First-principles data

- Ba$_2$IrO$_4$ (barium iridium oxide) in No. 139: r2SCAN meta-GGA V/N 15.3 Å³ per atom
- La$_3$IrNi$_2$Pb$_3$ intermetallic in No. 189, (0001)-plane biaxial strain: -1.5%: LAK electronic DOS in a window of about ±0.2 eV centered on the Fermi energy 0.443 states/eV per atom
- C18H16S2 in P21/c, at 3 GPa: r2SCAN+D3(BJ) V/N 8.4 Å³ per atom; vs experimental value: C18H16S2 (P21/c) at ambient pressure: volume = 10.58 Å³/atom (300 K, diffraction)
- Ag$_2$HgSiSe$_2$Te$_2$ in No. 6, uniaxially strained by -2.4% along [001]: r2SCAN meta-GGA V/N 28.3 Å³ per atom
- CdI2-type TiTe$_2$: PBEsol+DMFT largest long-lived d-shell local moment in the paramagnetic state 0.126 μ_B, max. instantaneous d moment 1.547 μ_B, QP mass enhancement 1.148
- Na$_3$PSe$_4$ in No. 31: DFT (PBEsol) theoretical density 2.907 g/cc, nearest-neighbor distance averaged over all atoms 2.443 Å, lattice constant a 8.784 Å, unit-cell parameter b 7.617 Å, c-axis length 7.099 Å, average Na-site bond length (6 nearest neighbors) 3.292 Å
- ordered In$_{0.6}$Al$_{0.4}$P$_{0.6}$As$_{0.4}$ in No. 8: PET-OMat-S (machine-learned potential) bulk modulus B 62 GPa
- SiSSe in No. 14, uniaxially strained by +2% along [001]: LC-ωPBE threshold energy for strong absorption (10 per micrometer) 9.180 eV, optical reflectivity at a wavelength of 589 nm 9.048 %, real part of the complex refractive index at 589 nm 1.860, absorption index k at 589 nm 0.000, real part of the complex refractive index at 193 nm 2.056, absorption index k at 193 nm 0.000
- BiAlF$_6$ (bismuth aluminum fluoride) in No. 148: DFT (PBEsol) electron band mass 0.96 m_e
- Ge$_2$MnTe$_4$ in No. 166, +1.5% equibiaxial strain in (0001), other strain components zero: PBEsol+DMFT largest long-lived d-shell local moment in the paramagnetic state 3.656 μ_B, max. instantaneous d moment 3.799 μ_B
- SrMoSe$_3$ (strontium molybdenum selenide) in No. 221: PBEsol+DMFT largest long-lived d-shell local moment in the paramagnetic state 0.781 μ_B, max. instantaneous d moment 1.981 μ_B, QP mass enhancement 1.540
- Pb$_3$ZnSeTe$_3$ in No. 156: r2SCAN meta-GGA theoretical density 6.067 g/cc, nearest-neighbor distance averaged over all atoms 2.864 Å, lattice constant a 4.372 Å, c-axis length 18.99 Å, average Pb-site bond length (4 nearest neighbors) 3.128 Å
- IrRh$_6$Cd intermetallic in No. 123: PET-OMAD-S (machine-learned potential) bulk modulus B 256 GPa
- C$_2$Cl$_3$N in No. 14, pressurized to 1.5 GPa: HSE06+D3(BJ) theoretical minimum direct band gap 5.769 eV
- 2H-NbS$_2$, uniaxially strained by +2% along [11$\bar{2}$0]: PBEsol+DMFT largest long-lived d-shell local moment in the paramagnetic state 0.243 μ_B, max. instantaneous d moment 1.692 μ_B, QP mass enhancement 1.180
- PbMgS$_2$ (lead magnesium sulfide) in No. 156, pressurized to 2 GPa: GLLB-SC harmonic mean of the directional hole effective masses 0.676 m_e